Computed values

At the GGA-PBE level, tetragonal TaAl3 [P4/mmm, tetragonal] shows a formation enthalpy of -0.10 eV atom⁻¹. When TaAl3 (I4/mmm) is measured, the formation enthalpy is -26.1 kcal/mol, or -0.283 eV/atom (298 K). At the DFT-LDA level, rhombohedral GaBAsSb [R3m, rhombohedral] (under 7.5 GPa) shows a volume change of -8.570 %. According to r2SCAN meta-GGA, tetragonal K3TaO8 [I-42m, tetragonal] (+1.5% (001) biaxial strain, out-of-plane dimension fixed) has a m_e* of 1.45 m_0. According to GGA-PBEsol, a sheet of TlGaSSe (remark: doubtful) has an IP of 5.61 eV. According to r²SCAN+D4, w-AlN (under 12 GPa) has a m_e* of 0.33 m_0. At the PET-OMat-S (machine-learned potential) level, tetragonal K2PtBr4 [P4/mmm, tetragonal] (+2.4% (001) biaxial strain, out-of-plane dimension fixed) shows a frequency of the lowest Γ-point optical mode (negative values denote imaginary frequencies) of 35.76 cm^-1. According to BLYP, KNbO3 [Pm-3m] has a computed bandgap energy of 1.59 eV. At the GGA-PBE level, orthorhombic PbSiGe2 [Pmm2, orthorhombic] (+3% uniaxial strain parallel to [100]) shows an average volume per atom of 27.6 Å³ per atom. At the PET-MAD-S 1.6+D3(BJ) (machine-learned potential) level, hexagonal WMoSe4 [P-6m2, hexagonal] shows an average volume per atom of 20.8 Å³ per atom. At the r2SCAN meta-GGA level, B1 YN shows an average volume per atom of 14.7 Å³ per atom. Measurements on YN (Fm-3m) find a volume of 14.65 Å³/atom (diffraction). At the GGA-PBEsol level, orthorhombic CaCdS2O8 [Amm2, orthorhombic] (-1.2% uniaxial strain parallel to [100]) shows a m_e* of 0.51 m_0. According to GGA-PBE, TaTiCN [R3m] has a DOS within ~0.2 eV of E_F of 0.338 states/eV per atom and an avg. Fermi velocity v_F of 6.567 10⁵ m/s.